At the DFT-r2SCAN level, HfSiC2 (space group P63mc) shows a calculated E_g of 1.36 eV.
At the DFT (LDA) level, ordered ZrSe0.5Te1.5 (space group No. 156) (+1% biaxial strain in the (0001) plane) shows an E_strain of 1.690 meV/atom and an average in-plane stress (σ_xx + σ_yy)/2 (tensile > 0) of 1.137 GPa.
At the PBEsol+D3(BJ) level, trigonal Se (space group No. 154) (-2% uniaxial strain along [0001]) shows a calculated min. direct gap of 0.635 eV. Experiment gives unstrained Se (P3221) a smallest direct gap of 1.95 eV (at an unstated temperature).
At the DFT-r2SCAN level, Ge6SSe3Te2 (space group C2/m) shows a lattice parameter a of 17.65 Å, a lattice parameter b of 4.033 Å, a unit-cell parameter c of 8.104 Å, a theoretical density of 5.692 g/cm3, an average nearest-neighbor distance of 2.766 Å and a conventional-cell β of 103.9 degrees.
At the DFT (LDA) level, W2MoS6 (space group P3m1) (-1.5% biaxial strain in the (0001) plane) shows an E_strain of 7.922 meV/atom and an average in-plane stress (σ_xx + σ_yy)/2 (tensile > 0) of -4.865 GPa.
At the PET-OMat-S (machine-learned potential) level, CdGeNAs (space group P3m1) shows a bulk modulus B_0 of 66 GPa.
At the DFT-PBEsol level, scandium bismuth iron oxide (ScBi2FeO6) (space group No. 146) (remark: not the ground state) shows a bulk modulus B_0 of 110 GPa.
At the r2SCAN+D3(BJ) level, ZnIn2SiO6 (space group No. 87) shows an electron effective mass of 0.27 m0.